Calculated properties

Fe-Al-Sn compound FeAlSn (I4mm, #107)
functional: vdW-DF-cx
density of states within about 0.2 eV of the Fermi energy: 0.204 states/eV per atom
Fermi-surface average of v$_{F}$: 5.664 10⁵ m/s
spin polarisation near the Fermi level: 79.32 %
max. atomic spin moment m$_{s}$: 1.158 Bohr magnetons

Ta4IrRhAl6 (P-3m1)
functional: PET-OMAD-S (machine-learned potential)
lowest zone-center optical phonon frequency (negative if imaginary): 78.77 cm^-1

Ta-Ni compound TaNi$_{7}$ (Fm$\bar{3}$m, #225)
functional: WC
remark: doubtful
spin polarisation near the Fermi level: -20.95 %
max. atomic spin moment m$_{s}$: 0.293 Bohr magnetons

tetragonal perovskite TiSnO$_{3}$
functional: SevenNet-l3i5+D3(BJ) (machine-learned potential)
remark: without LO-TO splitting
highest Γ-point phonon frequency: 795 cm^-1
experimental value: TiSnO3 (R-3): highest zone-centre phonon = 706 cm⁻¹ (powder, 300 K, Raman)

W2Ru3Ni (Cm), -2.4% biaxial strain in the (100) plane
functional: optPBE-vdW
mean atomic volume: 14 Å3/atom

TiAuNiGa (F-43m)
functional: PET-OMat-S (machine-learned potential)
formation energy: -0.4 eV atom⁻¹

Ti-Mo compound Ti$_{3}$Mo$_{5}$ (P4/mmm, #123)
functional: PBEsol
density of states within about 0.2 eV of the Fermi energy: 1.022 states/eV per atom

AgBa$_{2}$B$_{2}$Se$_{6}$ (C2/m, #12)
functional: r2SCAN
density of states within about 0.4 eV of the Fermi energy: 0.190 states/eV per atom

tantalum niobium palladium telluride (TaNbPdTe$_{6}$) (Cm, #8)
functional: rev-vdW-DF2
density of states within about 0.2 eV of the Fermi energy: 0.295 states/eV per atom

Co-Ag-Cu compound Co$_{2}$Ag$_{3}$Cu$_{3}$ (Amm2, #38), +4.5% shear strain between [010] and [001]
functional: PBEsol
density of states within about 0.2 eV of the Fermi energy: 1.015 states/eV per atom
spin polarisation near the Fermi level: -70.69 %
max. atomic spin moment m$_{s}$: 1.538 Bohr magnetons
E$_{strained}$ − E$_{unstrained}$: 6.308 meV atom⁻¹
shearing stress (τ): 3.401 GPa

Ti-Pt-Zn compound TiPt$_{3}$Zn$_{2}$ (P4/mmm, #123)
functional: r2SCAN
mean atomic volume: 15 Å3/atom

Sc2AsSb (P63/mmc)
functional: r2SCAN
computed E$_{g}$: 0.0 eV

ScOI (C2/m, #12), -3% biaxial strain in the (100) plane
functional: rVV10
computed smallest direct gap: 2.094 eV

Cr2Ir3Cu (P4/mmm)
functional: SevenNet-0 (machine-learned potential)
formation energy: -0.1 eV atom⁻¹

magnesium manganese selenide (Mg$_{2}$MnSe$_{3}$) (Imm2, #44)
functional: PBEsol
computed E$_{g}$: 1.2 eV

barium nickel oxide (Ba$_{6}$Ni$_{5}$O$_{15}$) (R32, #155), at 6 GPa
functional: HSE06
computed E$_{g}$: 2.4 eV

AgNiF4 (P21/c), spins parallel
functional: PBEsol
magnetic moment per atom: 0.2 μB/atom

urea (CH4N2O) (P-421m), at 3 GPa
functional: HSE06+D3
mean atomic volume: 8 Å3/atom
experimental value: CH4N2O (P-421m) at ambient pressure: volume = 9.11 Å³/atom (293 K, diffraction)

Co-Ni-Al compound CoNiAl$_{3}$ (Imm2, #44), +0.5% biaxial strain in the (100) plane
functional: PBEsol
density of states within about 0.2 eV of the Fermi energy: 0.611 states/eV per atom
E$_{strained}$ − E$_{unstrained}$: 0.501 meV atom⁻¹
average in-plane stress (tensile positive): 1.316 GPa

C$_{9}$H$_{5}$F$_{3}$MoO$_{3}$ (P1, #1)
functional: r2SCAN+D3(BJ)-ATM
mean atomic volume: 12 Å3/atom
experimental value: volume = 12.06 Å³/atom (123 K, diffraction)

uranium cobalt antimonide (UCoSb$_{2}$) (P4/nmm, #129)
functional: PBEsol
remark: not the ground state
bulk modulus B$_{0}$: 105 GPa

Mg-Rh-Al compound MgRh$_{4}$Al$_{3}$ (Cmmm, #65), +0.5% biaxial strain in the (001) plane
functional: MS-PBEl
density of states within about 0.2 eV of the Fermi energy: 0.173 states/eV per atom

Cu$_{2}$B$_{2}$S$_{3}$Se (Pc, #7), -3% uniaxial strain along [100]
functional: r2SCAN
median of the energy distribution of optical transitions: 5.712 eV
E$_{strained}$ − E$_{unstrained}$: 7.198 meV atom⁻¹
uniaxial stress (tension positive): -5.032 GPa

gold gallium tin selenide (AuGaSnSe$_{4}$) (I$\bar{4}$, #82)
functional: vdW-DF
computed smallest direct gap: 0.635 eV

PtSnS$_{2}$Te$_{2}$ (Imm2, #44)
functional: HSE06
remark: doubtful
computed smallest direct gap: 0.272 eV

Nd-Au-In compound NdAuIn$_{3}$ (I4mm, #107)
functional: mBEEF
density of states within about 0.2 eV of the Fermi energy: 0.757 states/eV per atom
spin polarisation near the Fermi level: 61.65 %
max. atomic spin moment m$_{s}$: 3.254 Bohr magnetons

niobium iridium germanide (NbIrGe) (P$\bar{4}$2m, #111)
functional: r2SCAN
C$_{33}$: 274.2 GPa
C$_{44}$: 70.75 GPa
VRH Poisson's ratio: 0.332
polycrystalline longitudinal sound velocity: 5.116 km/s
polycrystalline transverse sound velocity: 2.563 km/s
Debye temperature from elastic wave velocities: 324.9 K

LaNiO3 (R-3c)
functional: r2SCAN
unit cell dimension a: 5.430 angstrom
unit-cell parameter c: 13.07 angstrom
theoretical density: 7.331 g/cm³
⟨d$_{NN}$⟩: 2.033 angstrom
experimental value: a = 5.453, c = 13.101 Å (trigonal), density = 7.212 g/cm³ (perovskite, from unit-cell volume)

silver gallium sulfide (AgGaS$_{2}$) (P3m1, #156)
functional: r2SCAN
mean atomic volume: 19 Å3/atom
experimental value: AgGaS2 (I-42d): volume = 21.30 Å³/atom (diffraction)

Ge3SeTe2 (Pmmn), +1.2% uniaxial strain along [100]
functional: BEEF-vdW
mean atomic volume: 28 Å3/atom

tin sulfide (SnS$_{2}$) (P2$_{1}$/c, #14), -3% biaxial strain in the (100) plane, other dimensions held
functional: HSE06+D3
computed smallest direct gap: 3.015 eV
E$_{strained}$ − E$_{unstrained}$: 6.749 meV atom⁻¹
average in-plane stress (tensile positive): -1.228 GPa
experimental value: unstrained SnS2 (P-3m1): smallest direct gap = 2.88 eV (optical measurement)

magnesium cadmium copper oxide (MgCdCu$_{4}$O$_{6}$) (Pmm2, #25)
functional: r2SCAN
density of states within about 0.4 eV of the Fermi energy: 0.322 states/eV per atom